Computed values

1. Ta4Pt (I4/m): LDA density of states within about 0.4 eV of the Fermi level 0.779 states/eV per atom
2. ErPdSb (F-43m): PBEsol lowest optical phonon at the zone centre (negative if imaginary) 136.6 cm⁻¹
3. Cu3Te2 (#155): r2SCAN energy of formation -0.04 eV/atom
4. tolovkite (IrSbS) (P213): PBEsol bulk modulus 162 GPa
5. Ca2MgAsClI2 (#6): BEEF-vdW energy of formation -1.43 eV/atom
6. Ca2C3 (#58): r2SCAN hole mass (harmonic mean over directions) 1.380 m_e
7. Na2YSbTe4 (#10): r2SCAN energy of formation -1.06 eV/atom
8. TaPt2 (I4/mmm): RPA@r²SCAN energy of formation -0.81 eV/atom
9. Al3BN2P2 (P-4m2), +0.8% biaxial strain in the (001) plane: PBEsol lowest optical phonon at the zone centre (negative if imaginary) 163.8 cm⁻¹
10. LaHf3 (#65): HSE06 density of states within about 0.2 eV of the Fermi level 1.021 states/eV per atom, mean Fermi velocity 3.902 10⁵ m/s
11. ZrTiZn2Si4 (P4mm), on the lattice of ZrTiCu2Si4: r²SCAN+SOC density of states within about 0.2 eV of the Fermi level 0.309 states/eV per atom
12. NbCo2Zn (#225), +2.4% biaxial strain in the (001) plane, other dimensions held: PET-OMat-S (machine-learned potential) energy relative to the unstrained cell 17.24 meV/atom, mean in-plane stress, positive in tension 8.350 GPa
13. SrTiSb (#139), +1% biaxial strain in the (110) plane: OFR2 density of states within about 0.2 eV of the Fermi level 0.999 states/eV per atom, energy relative to the unstrained cell 1.402 meV/atom, mean in-plane stress, positive in tension 1.012 GPa
14. Hf2SiN4 (P-3m1): SevenNet-0 (machine-learned potential) energy of formation -1.05 eV/atom
15. Ta2V2CN3 (#6): LDA (remark: doubtful: it includes the strain energy of another functional's geometry) energy of formation -1.21 eV/atom
16. ordered Zn2AsI0.5Br0.5 (#82), -0.8% biaxial strain in the (100) plane: LDA volume 24.7 Å³/atom
17. Cs2ZnCl4 (#139): HSE06 (remark: without LO-TO splitting) top optical phonon 231 cm-1
18. ordered Ta0.5Nb0.5OBr2I (#8): rVV10 (remark: doubtful) mean electron mass 3.72 m_e
19. CsRb3H4Se4 (P1), -2% uniaxial strain along [100]: DD-RSH-CAM theoretical band gap 5.21 eV
20. Ag2CuAsTe4 (#82): mTASK density of states within about 0.2 eV of the Fermi level 0.138 states/eV per atom
21. BaCO3 (#160): PBEsol volume 14.7 Å³/atom; vs lab value: BaCO3 (Pnma): volume 15.23 Å³/atom (diffraction)
22. ReB (#62): LDA (VWN) density of states within about 0.2 eV of the Fermi level 0.501 states/eV per atom
23. Ru4CuAl5 (#123): PET-OMat-S (machine-learned potential) bulk modulus 173 GPa
24. CsInW2O8 (#164), -3% biaxial strain in the (10-10) plane: r2SCAN volume 19.6 Å³/atom
25. ordered Cd0.5Zn0.5Te (#160), +4.5% shear strain between [1-100] and [0001]: DD-r²SCANH theoretical smallest direct gap 1.724 eV
26. InGa3Te2Se2 (R3m): r²SCAN+D3(BJ) theoretical band gap 0.60 eV
27. ZrNiSi (#12): SevenNet-0 (machine-learned potential) energy of formation -0.85 eV/atom
28. Zr2CAs (#194): r2SCAN density of states within about 0.2 eV of the Fermi level 0.479 states/eV per atom
29. monoclinic ZrO2 (P21/c), -1.2% uniaxial strain along [010]: PET-OMat-S (machine-learned potential) volume 12.0 Å³/atom; vs lab value: unstrained ZrO2 (P21/c): volume 11.74 Å³/atom (diffraction)
30. ordered W0.75Mo0.25Ta2 (#71): PBEsol density of states within about 0.4 eV of the Fermi level 0.941 states/eV per atom
31. cubic perovskite BaMoO3 (#221), +2.4% biaxial strain in the (001) plane: HSE06 theoretical band gap 0.00 eV
32. GdSbO4 (#13): r2SCAN net moment 1.17 μB/atom